Q: What does vdW-DF-C09 give for monoclinic strontium pyrovanadate (space group C2/m)?
A: The volume is 16.0 Å³/atom.
Experimentally, Sr2V2O7 (P41) has a volume of 14.50 Å³/atom (diffraction).

Q: What does DFT-HSE06 give for rhombohedral Cu2PbGeCl6 (space group R-3) (remark: doubtful: the cell's symmetry or starting geometry may have kept it from a lower structure)?
A: The volume is 26.2 Å³/atom.

Task: estimate the DFT-PBEsol result for rhombohedral ordered Sn0.5Ge0.5 (space group R-3m) (ε_biax = -2% in the (0001) plane).
Answer: volume 28.0 Å³/atom

Q: What does DFT-r2SCAN give for trigonal NaSrRhF6 (space group P312)?
A: The volume is 15.1 Å³/atom.

Q: What does PET-OMat-S (machine-learned potential) give for TaRuNiCu (space group Pmmm) (-1.6% biaxial strain in the (001) plane)?
A: The volume is 13.3 Å³/atom.

Task: estimate the DFT-PBEsol result for V3Mo5 (space group P4/mmm) (at 8 GPa).
Answer: volume 13.9 Å³/atom

Q: What does DFT-PBEsol give for orthorhombic nickel germanide (space group Pnma) (+1% axial strain in the [001] direction)?
A: The volume is 13.2 Å³/atom.
When unstrained NiGe (Pnma) is measured, the volume is 13.40 Å³/atom (diffraction).

Task: estimate the PET-MAD-S 1.6 (machine-learned potential) result for hexagonal Ti2MoCu6 (space group P6/mmm).
Answer: volume 13.0 Å³/atom

Q: What does LAK give for cubic Au3VTe4 (space group P-43m)?
A: The volume is 32.3 Å³/atom.

Task: estimate the DFT-HSE06 result for trigonal GdSc3In2N6 (space group P3m1).
Answer: volume 12.4 Å³/atom

Q: What does MACE-MPA-0 (machine-learned potential) give for cubic ScAgPdIn (space group F-43m)?
A: The volume is 18.9 Å³/atom.

Q: What does DFT-r2SCAN give for orthorhombic BaMg2AuAg (space group Fmm2)?
A: The volume is 25.9 Å³/atom.

Q: What does DFT-r2SCAN give for tetragonal Mg2YCo2 (space group I4/mmm)?
A: The volume is 19.2 Å³/atom.

Task: estimate the PET-OMAD-S+D3(BJ) (machine-learned potential) result for rhombohedral Mg3Sb2O8 (space group R-3m).
Answer: volume 11.7 Å³/atom

Q: What does PET-OMAD-S (machine-learned potential) give for tetragonal ordered MgSn0.5Si0.5N2 (space group I-42m) (under 10 GPa pressure)?
A: The volume is 11.5 Å³/atom.

Q: What does HSE06+D3 give for rhombohedral Ag2TeI6 (space group R-3)?
A: The volume is 36.7 Å³/atom.

Q: What does DFT-PBEsol give for rhombohedral Ti2Ge5C7 (space group R3m) (ε_biax = -1.2% in the (0001) plane)?
A: The volume is 12.0 Å³/atom.

Task: estimate the r²SCAN+SOC result for HfZrMoRh (space group P4mm) (at 3 GPa).
Answer: volume 17.5 Å³/atom

Task: estimate the N12 result for tetragonal copper zinc tin sulfide (space group I-42m).
Answer: volume 19.5 Å³/atom
Experiment gives Cu2ZnSnS4 (I-4) a volume of 20.02 Å³/atom (293 K, diffraction).

Q: What does SevenNet-l3i5 (machine-learned potential) give for tetragonal V2Pt3Zn (space group P4/mmm) (-0.75% axial strain in the [001] direction)?
A: The volume is 14.4 Å³/atom.

Q: What does DFT-r2SCAN give for trigonal B2NP (space group P3m1) (ε_biax = -1.5% in the (11-20) plane)?
A: The volume is 8.6 Å³/atom.

Q: What does Stillinger-Weber (force field) give for trigonal Hg2Zn4S3Se3 (space group P3m1) (-2% axial strain in the [0001] direction)?
A: The volume is 22.9 Å³/atom.

Task: estimate the DFT (LDA) result for In2Ga4NP4As (space group P1).
Answer: volume 20.0 Å³/atom

Q: What does MS1 give for orthorhombic ordered Ta1.5Nb2.5Pt (space group Amm2)?
A: The volume is 17.1 Å³/atom.

Task: estimate the HSE12s result for rhombohedral zinc tin arsenide (space group R3m).
Answer: volume 25.5 Å³/atom
As measured, ZnSnAs2 (I-42d) has a volume of 25.04 Å³/atom (diffraction).

Q: What does rev-vdW-DF2 give for orthorhombic AuSn2 (space group Pnnm) (ε_biax = +3% in the (010) plane)?
A: The volume is 26.1 Å³/atom.
In the lab, unstrained AuSn2 (Pbca) shows a volume of 23.72 Å³/atom (diffraction).

Q: What does DFT-PBEsol give for trigonal ordered In0.25Ga0.75As0.25Sb0.75 (space group P3m1)?
A: The volume is 28.5 Å³/atom.

Q: What does DFT-r2SCAN give for La2Cu2GeGa (space group P-6m2)?
A: The volume is 22.4 Å³/atom.

Q: What does DFT-PBEsol give for diamond-cubic germanium (space group Fd-3m) (under 1 GPa pressure)?
A: The volume is 22.5 Å³/atom.
Experiment gives Ge (Fd-3m) at ambient pressure a volume of 22.63 Å³/atom (diffraction).

Q: What does DFT-HSE06 give for K2Se (space group Fdd2)?
A: The volume is 36.5 Å³/atom.
In experiments on K2Se (Fm-3m), the volume is 37.69 Å³/atom (diffraction).

Task: estimate the MS-B86bl result for tetragonal La5Ag (space group P4/mmm) (ε_biax = +1% in the (110) plane).
Answer: volume 33.6 Å³/atom

Q: What does vdW-DF3-opt2 give for trigonal CaScCu2Ge2 (space group P-3m1)?
A: The volume is 17.8 Å³/atom.